Calculated properties

| compound | space group | system | functional | remark | highest phonon wavenumber at q = 0 (without LO–TO splitting) [cm⁻¹] | expt. |
|---|---|---|---|---|---|---|
| trigonal ordered Sn0.2Si0.8C | No. 156 | - | GFN1-xTB (tight binding) | without LO-TO splitting | 876 | - |
| monoclinic Ti6TaAl5 | No. 10 | - | MACE-MPA-0 (machine-learned potential) | without LO-TO splitting | 291 | - |
| Ag7Cu | Pmmm | - | PET-OMAD-S (machine-learned potential) | without LO-TO splitting | 197 | - |
| orthorhombic La4Pt3Au | No. 25 | - | PET-OMat-S (machine-learned potential) | without LO-TO splitting | 123 | - |
| orthorhombic ScB2YN4 | No. 25 | - | DFT-PBEsol | without LO-TO splitting | 768 | - |
| triclinic C34H20F4O2 | No. 2 | at a pressure of 6 GPa | HSE06+D3(BJ) | without LO-TO splitting | 3311 | - |
| C6H16ClN | P31c | at 0.5 GPa | r²SCAN+D3(BJ) | without LO-TO splitting | 3137 | - |
| trigonal RuCo2NiSi2 | No. 156 | - | PET-OMat-S (machine-learned potential) | without LO-TO splitting | 364 | - |
| orthorhombic La2Rh2PdSn3 | No. 38 | - | PET-MAD-S 1.6 (machine-learned potential) | without LO-TO splitting | 210 | - |
| orthorhombic Lu3SiN | No. 63 | - | MACE-MPA-0 (machine-learned potential) | without LO-TO splitting | 429 | - |
| Fe6Co2PtNi | P4mm | - | MACE-MPA-0 (machine-learned potential) | without LO-TO splitting | 257 | - |
| cubic ReFe2Al | No. 216 | - | DFT-PBEsol | without LO-TO splitting | 371 | - |
| rhombohedral CuInSe2 | No. 166 | - | DFT-HSE06 | without LO-TO splitting | 180 | CuInSe2 (I-42d): highest zone-centre phonon = 212 cm⁻¹ (unpolarised far-infrared reflectivity) |
| tetragonal MgBeZn2O4 | No. 121 | - | DFT-PBEsol | without LO-TO splitting | 658 | - |
| cubic Ba2NbIrO6 | No. 225 | - | SevenNet-l3i5 (machine-learned potential) | without LO-TO splitting | 694 | - |
| β-InSe | - | - | rev-vdW-DF2 | without LO-TO splitting | 219 | highest zone-centre phonon = 227 cm⁻¹ (micro-Raman at room temperature) |
| Sn2SiSSe5 | P3m1 | - | rVV10 | without LO-TO splitting | 405 | - |
| cubic Lu4NO3 | No. 221 | - | SevenNet-l3i5 (machine-learned potential) | without LO-TO splitting | 405 | - |
| tetragonal Zn3FeS4 | No. 121 | - | DFT-PBEsol | without LO-TO splitting | 340 | - |
| monoclinic K4In4Po3Te | No. 8 | - | PET-MAD-S 1.6 (machine-learned potential) | without LO-TO splitting | 173 | - |
| tetragonal NdYIn2Al4 | No. 123 | - | DFT-r2SCAN | without LO-TO splitting | 265 | - |
| monoclinic BaSrLaBiO6 | No. 8 | - | SevenNet-0 (machine-learned potential) | without LO-TO splitting | 576 | - |
| orthorhombic BaMgZnBi2 | No. 36 | - | MACE-MPA-0 (machine-learned potential) | without LO-TO splitting | 188 | - |
| cubic MgSn3C | No. 221 | - | PET-MAD-S 1.6 (machine-learned potential) | without LO-TO splitting | 248 | - |